{"compound": "InAlN₂", "space_group": "P3m1, no. 156", "method": "GGA-PBEsol", "VRH shear modulus G [GPa]": 75.76, "Young's modulus E in the Hill approximation [GPa]": 196.6, "elastic constant C11 [GPa]": 262.9, "elastic constant C12 [GPa]": 108.9, "elastic constant C13 [GPa]": 96.08}
{"compound": "MgZnSe₂", "space_group": "P3m1, no. 156", "method": "revTPSS", "formation energy per atom [eV atom⁻¹]": -1.0}
{"compound": "Li", "space_group": "Im-3m", "system": "+1.6% biaxial strain in the (001) plane", "method": "WC", "basal-plane ρλ [10⁻¹⁶ Ω m²]": 9.389, "(ρλ)_c [10⁻¹⁶ Ω m²]": 9.262}
{"compound": "rock-salt BaSe", "space_group": "Fm-3m", "system": "-1% uniaxial strain along [110]", "method": "PET-MAD-S 1.6 (machine-learned potential)", "isotropic average of the lattice thermal conductivity tensor at 300 K [W/(m·K)]": 9.153, "orientation-averaged phonon thermal conductivity at 300 K for isotopically pure material [W/(m·K)]": 9.411}
{"compound": "Rb₂PtGe₂", "space_group": "P3̄m1, no. 164", "method": "GGA-PBEsol", "elastic constant C11 [GPa]": 14.50, "elastic constant C12 [GPa]": 14.17, "elastic constant C13 [GPa]": 2.18, "elastic constant C33 [GPa]": 200.7, "elastic constant C44 [GPa]": -1.20}
{"compound": "rock-salt YS", "space_group": "Fm-3m", "measured": "volume = 20.65 Å³/atom (diffraction)", "method": "PET-OMat-S (machine-learned potential)", "volume per atom [Å³/atom]": 21}
{"compound": "titanium", "space_group": "P6/mmm, no. 191", "measured": "Ti (P63/mmc): volume = 17.64 Å³/atom (diffraction)", "method": "GFN1-xTB (tight binding)", "volume per atom [Å³/atom]": 18}
{"compound": "AuCu3-type lanthanum tristannide", "method": "GGA-PBEsol", "remark": "doubtful", "mean density of states in a window of roughly ±0.2 eV centred on E_F [states/eV per atom]": 0.584, "mean carrier speed at the Fermi energy [10⁵ m/s]": 6.270}
{"compound": "L21 TiAu₂In", "measured": "volume = 17.38 Å³/atom (diffraction)", "method": "GGA-PBEsol", "volume per atom [Å³/atom]": 18}
{"compound": "OsSi", "space_group": "Pm-3m", "method": "GGA-PBEsol", "remark": "doubtful", "mean density of states in a window of roughly ±0.2 eV centred on E_F [states/eV per atom]": 0.147}
{"compound": "zinc-blende boron nitride", "system": "under 12 GPa pressure", "measured": "BN (hexagonal layered, P63/mmc): smallest direct gap = 6.36 eV (film, 300 K, photocurrent excitation spectroscopy)", "method": "GW (G0W0@PBEsol)", "calculated minimum direct energy gap [eV]": 11.24}
{"compound": "scandium monoselenide", "space_group": "P6₃/mmc, no. 194", "system": "at the lattice parameters of ScTe", "method": "r²SCAN", "basal-plane resistivity due to electron-phonon scattering at 300 K [uOhm cm]": 154.7, "phonon-limited resistivity along the c axis at 300 K [uOhm cm]": 49.18, "λ_e-ph": 0.566, "average distance an electron travels between collisions at 300 K [nm]": 2.604}
{"compound": "AlB2-type scandium diboride", "system": "under 20 GPa pressure", "method": "GGA-PBEsol", "elastic constant C13 [GPa]": 134.9, "elastic constant C33 [GPa]": 484.6, "elastic constant C44 [GPa]": 249.0, "Poisson's ratio (Voigt–Reuss–Hill average)": 0.156, "isotropic aggregate V_P [km/s]": 12.14, "transverse acoustic velocity v_T in polycrystalline form [km/s]": 7.755}
{"compound": "TiWVC", "space_group": "P6₃mc, no. 186", "method": "GGA-PBEsol", "mean density of states in a window of roughly ±0.2 eV centred on E_F [states/eV per atom]": 1.073}
{"compound": "NbTaW2", "space_group": "P4/mmm", "method": "GGA-PBEsol", "formation energy per atom [eV atom⁻¹]": -0.1}
{"compound": "hafnium silicon telluride", "space_group": "P4/nmm, no. 129", "measured": "volume = 21.84 Å³/atom (diffraction)", "method": "GGA-PBEsol", "volume per atom [Å³/atom]": 21}